Computed values

Pd2SrZr [P4/mmm]
functional: PBEsol+DMFT
maximum dynamically screened moment of a d shell in the paramagnetic state: 0.011 μ_B
largest instantaneous d-shell moment m_inst: 0.692 μ_B
quasiparticle mass renormalisation: 1.005

MgMoRuIr [F-43m]
functional: DFT (LDA)
lowest ω_opt(Γ) (< 0 if imaginary): 138.1 cm^-1

Al2As3Ga4N3 [P-4m2]
functional: TASK
mean density of states in a window of roughly ±0.4 eV centred on E_F: 0.091 states/eV per atom

BaSi2 (barium silicide) [P4332], (001) biaxial strain, ε = -1.2%
functional: DFT-PBEsol
remark: without LO-TO splitting
highest phonon wavenumber at q = 0 (without LO–TO splitting): 380 cm^-1
expt.: BaSi2 (orthorhombic, Pnma): highest zone-centre phonon = 486 cm⁻¹ (film, Raman microscopy)

BaSrCu2P2 [P-3m1]
functional: PET-OMAD-S (machine-learned potential)
elastic constant C44: 39.67 GPa
Poisson's ratio (Voigt–Reuss–Hill average): 0.233
polycrystalline P-wave velocity: 4.716 km/s
isotropic aggregate V_S: 2.784 km/s
elastic Debye temperature θ_D: 331.4 K

Be2F5Rb [C2]
functional: hybrid DFT (HSE06)
calculated E_g: 9.31 eV

AuBi3Ni [P21/m], under +4.5% shear between [010] and [001]
functional: MACE-MPA-0 (machine-learned potential)
ΔE vs. the undeformed cell: 2.299 meV/atom
shear stress τ: 0.626 GPa

GePdTe4 [P2/m]
functional: rVV10
remark: doubtful: it relaxed to a cell whose proportions differ from the given one's by over 8%; without LO-TO splitting
highest phonon wavenumber at q = 0 (without LO–TO splitting): 170 cm^-1

AlCW2 [P63/mmc]
functional: HSE12s
average volume per atom: 13.1 A^3/atom

C2NbTaW2 [P3m1]
functional: DFT-PBEsol
remark: without LO-TO splitting
highest phonon wavenumber at q = 0 (without LO–TO splitting): 679 cm^-1

CoIrNbRu [Pmmm]
functional: DFT-PBEsol
bulk resistivity at room temperature: 12.2 μΩ-cm

AgZnSbO4 [I-4]
functional: MACE-MPA-0 (machine-learned potential)
elastic constant C44: 18.70 GPa
Poisson's ratio (Voigt–Reuss–Hill average): 0.339
polycrystalline P-wave velocity: 3.600 km/s
isotropic aggregate V_S: 1.776 km/s
elastic Debye temperature θ_D: 230.5 K

MgCO3 (magnesium carbonate) [P321]
functional: DFT-PBEsol
remark: without LO-TO splitting
highest phonon wavenumber at q = 0 (without LO–TO splitting): 1457 cm^-1
expt.: MgCO3 (R-3c): highest zone-centre phonon = 1446 cm⁻¹ (single crystal, Raman)

Au7Co [Fm-3m]
functional: hybrid DFT (HSE06)
remark: not the ground state
lowest ω_opt(Γ) (< 0 if imaginary): 46.65 cm^-1

Co2Ge2Sn [P-3m1]
functional: DFT (r2SCAN)
mean density of states in a window of roughly ±0.2 eV centred on E_F: 0.500 states/eV per atom
direction-averaged ω_p: 2.779 eV
basal-plane Drude plasma energy ħω_p: 2.701 eV
bare c-axis plasma frequency ω_p,c: 2.930 eV
directionally averaged resistivity–mean free path product: 20.88 10⁻¹⁶ Ω m²
resistivity–mean free path product in the basal plane: 29.37 10⁻¹⁶ Ω m²

InNiCu2Sn8 [I4/mmm]
functional: MACE-MPA-0 (machine-learned potential)
elastic constant C44: 5.05 GPa
Poisson's ratio (Voigt–Reuss–Hill average): 0.444
polycrystalline P-wave velocity: 3.128 km/s
isotropic aggregate V_S: 0.990 km/s
elastic Debye temperature θ_D: 115.3 K

CsK2I3 [P-3m1]
functional: DFT (r2SCAN)
lowest ω_opt(Γ) (< 0 if imaginary): 38.40 cm^-1

Al3Cu2Sr [P6/mmm]
functional: DFT-PBEsol
resistivity–mean free path product in the basal plane: 14.69 10⁻¹⁶ Ω m²
ρλ along the c-axis: 14.92 10⁻¹⁶ Ω m²
Poisson's ratio (Voigt–Reuss–Hill average): 0.215
polycrystalline P-wave velocity: 5.890 km/s
isotropic aggregate V_S: 3.550 km/s
elastic Debye temperature θ_D: 449.1 K

GaS (gallium monosulfide) [R-3m], uniaxially strained by -3% along [11-20]
functional: MACE-MPA-0+D3(BJ) (machine-learned potential)
ΔE vs. the undeformed cell: 6.703 meV/atom
σ_uniaxial (tensile > 0): -3.324 GPa

AlBi2Ga5P4 [Pmm2]
functional: N12
mean density of states in a window of roughly ±0.4 eV centred on E_F: 0.066 states/eV per atom

Cl6CsMoNa [P312], (0001) biaxial strain, ε = +2.4%
functional: DFT-PBEsol
magnetic moment: 0.22 μB per atom

YIr3B2 [P6/mmm]
functional: hybrid DFT (HSE06)
calculated E_g: 0.00 eV

Ca2CuO4 [I4/mmm]
functional: DFT (r2SCAN)
mean density of states in a window of roughly ±0.2 eV centred on E_F: 0.254 states/eV per atom

C54 Al2Ru, uniaxially strained by +1.5% along [010]
functional: rev-vdW-DF2
lowest ω_opt(Γ) (< 0 if imaginary): 123.7 cm^-1

AsIn3P2 [P-3m1]
functional: PET-MAD-S 1.6 (machine-learned potential)
lowest ω_opt(Γ) (< 0 if imaginary): 52.57 cm^-1

Be3HgS2Se2 [Fmm2]
functional: GW (G0W0@HSE06)
calculated E_g: 3.40 eV

AlS3Si [C2/m]
functional: PET-MAD-S 1.6+D3(BJ) (machine-learned potential)
remark: doubtful: it relaxed to a cell whose proportions differ from the given one's by over 8%
average volume per atom: 19.6 A^3/atom

AlIn3N4 [P-43m]
functional: DFT-PBEsol
average volume per atom: 14.1 A^3/atom

OPSc2 [R-3m]
functional: MACE-MPA-0 (machine-learned potential)
formation energy from the elements: -2.17 eV atom⁻¹

NaHgSbS4 [I-4]
functional: HSE12s
remark: without LO-TO splitting
highest phonon wavenumber at q = 0 (without LO–TO splitting): 392 cm^-1

HI2Tl [C2/c]
functional: r2SCAN+rVV10
formation energy from the elements: -0.49 eV atom⁻¹

AuSi2SrZn [I-4m2]
functional: DFT-PBEsol
elastic constant C33: 167.6 GPa
elastic constant C44: 60.10 GPa
direction-averaged ω_p: 4.869 eV
basal-plane Drude plasma energy ħω_p: 5.165 eV
bare c-axis plasma frequency ω_p,c: 4.217 eV
directionally averaged resistivity–mean free path product: 18.59 10⁻¹⁶ Ω m²